First-principles data

compound; symmetry; system; method; remark; result; measured
Sr14Ge11N6; Pmn21; -; r2SCAN+rVV10; -; formation energy -0.81 eV per atom; -
GaAlH4S2BrCl5; P1; -; r2SCAN+rVV10; -; net magnetic moment 0.00 μB per atom; -
tetragonal Cs₂ORb₄; I4₁/acd, #142; -; r2SCAN; -; "density 2.15 g/cm³; energy above competing phases 37 meV/atom; cohesive energy 1.49 eV/atom"; -
tetragonal hafnium oxysulfide (HfOS); P4/nmm, #129; wavelength: 355, thickness: 2000, diameter: 80, bias: 5, gap: HSE06, bands: semilocal; AMSET (on r2SCAN's bands); -; "mobility of electrons in the photodiode 151.9 cm²/(V s); mobility of holes in the photodiode 99.4 cm²/(V s)"; -
rhombohedral GeSnTe₂; R3m, #160; temperature: 600, bands: hse06, carriers: holes, doping: 19; phonons at Γ and the response to a field (r2SCAN); -; "static permittivity, as AMSET was given it 90.3; polar phonon's effective energy 17 meV"; -
monoclinic CsI₅Sn₂; C2/m, #12; -; r2SCAN+rVV10; -; calculated band gap 1.07 eV; -
hexagonal DyHS; P6₃/mmc, #194; -; HSE06; 4f levels left out; calculated least direct gap 2.60 eV; -
hexagonal N₄Nb₃V; P6̄m2, #187; -; r2SCAN; -; volume 10.3 Å³ per atom; -
orthorhombic AlInLi₂; Pmma, #51; (201) face; r2SCAN; -; work function 3.51 eV; -
rhombohedral silver tantalate (AgTaO₃); R3̄c, #167; (011̄5) face; r2SCAN; -; surface energy 0.98 J/m²; -
monoclinic CuIn₅K₄Se₁₀; Cc, #9; -; r2SCAN; -; "density 4.48 g/cm³; energy above competing phases 37 meV/atom; cohesive energy 3.19 eV/atom"; -
orthorhombic GaS₂SbSe; Cmc2₁, #36; wavelength: 2090; at 2090 nm, r2SCAN carried to HSE06's gap by Miller's rule; -; "largest phase-matched effective d at 2090 nm 23.90 pm/V; phase-matched d²/n³ at 2090 nm 27.38 pm²/V²; powder's d at 2090 nm 29.62 pm/V; largest d for like polarisations at 2090 nm 42.69 pm/V"; -
monoclinic Fe₅O₆; P2₁, #4; -; r2SCAN+U; -; "density 5.55 g/cm³; energy above competing phases 52 meV/atom"; -
tetragonal zinc orthotitanate (Zn₂TiO₄); P4₁22, #91; temperature: 300; Boltzmann equation in PET-MAD, on a structure that the potential relaxed and DFT didn't; -; "share of the lattice thermal conductivity that is tunnelling between modes at 300 K by the Boltzmann equation in a learned potential 16.41 %; share of the heat-carrying phonons' scattering that is by four-phonon collisions at 300 K by the Boltzmann equation in a learned potential 8.7 %; free path beyond which half of the heat is carried at 300 K by the Boltzmann equation in a learned potential 51.1 nm; lattice thermal conductivity along a at 300 K by the Boltzmann equation in a learned potential 4.49 W/(m K); lattice thermal conductivity along b at 300 K by the Boltzmann equation in a learned potential 4.49 W/(m K); lattice thermal conductivity along c at 300 K by the Boltzmann equation in a learned potential 5.07 W/(m K)"; -
rhombohedral In₄MgP₄Te; R3m, #160; temperature: 300; Boltzmann equation in PET-MAD, on a structure that the potential relaxed and DFT didn't; -; "share of the lattice thermal conductivity that is tunnelling between modes at 300 K by the Boltzmann equation in a learned potential 0.53 %; share of the heat-carrying phonons' scattering that is by four-phonon collisions at 300 K by the Boltzmann equation in a learned potential 16.7 %; free path beyond which half of the heat is carried at 300 K by the Boltzmann equation in a learned potential 224.1 nm; lattice thermal conductivity along a at 300 K by the Boltzmann equation in a learned potential 20.73 W/(m K); lattice thermal conductivity along b at 300 K by the Boltzmann equation in a learned potential 20.73 W/(m K); lattice thermal conductivity along c at 300 K by the Boltzmann equation in a learned potential 12.84 W/(m K)"; -
cubic Fe₈MnSb₈Ta₆W; F4̄3m, #216; -; r2SCAN; -; volume 17.1 Å³ per atom; -
NaHg2GaPo4; I-42m; -; r2SCAN+rVV10; -; volume 37.3 Å³ per atom; -
D03 triiron silicide; -; -; r2SCAN; -; "shear modulus 49 GPa; Young's modulus 136 GPa"; shear modulus 88 GPa (experimental value quoted from Rausch and Kayser), Young's modulus 203.07 GPa
α-silver metavanadate; C2/c, #15; -; r2SCAN+rVV10; -; volume 13.9 Å³ per atom; volume 14.08 Å³/atom (diffraction)
tetragonal Ag₂Na₄O; P4/nmm, #129; -; r2SCAN; -; bulk modulus 41 GPa; -
chalcopyrite lithium indium telluride; I4̄2d, #122; wavelength: 470, thickness: 400, diameter: 20, bias: 0.8, gap: HSE06, bands: semilocal; HSE06, with r2SCAN's spin-orbit correction; -; calculated band gap in the photodiode 2.04 eV; -
rhombohedral yttrium(III) oxide (Y₂O₃); R3̄c, #167; (011̄2) face; r2SCAN; -; ionization potential 4.72 eV; -
trigonal HLaSnZn; P3m1, #156; temperature: 300; HSE06; -; "lattice thermal conductivity in its best direction at 300 K by the Boltzmann equation in HSE06 6.72 W/(m K); mean lattice thermal conductivity with one isotope of each element at 300 K by the Boltzmann equation in HSE06 6.11 W/(m K); share of the heat-carrying phonons' scattering that is by four-phonon collisions at 300 K by the Boltzmann equation in HSE06 11.2 %; free path beyond which half of the heat is carried at 300 K by the Boltzmann equation in HSE06 28.2 nm; lattice thermal conductivity along a at 300 K by the Boltzmann equation in HSE06 6.72 W/(m K); lattice thermal conductivity along b at 300 K by the Boltzmann equation in HSE06 6.72 W/(m K)"; -
hexagonal N₄SrTa₂; P6₃, #173; -; HSE06; -; "calculated least direct gap 3.84 eV; density 6.91 g/cm³; energy above competing phases 13 meV/atom"; -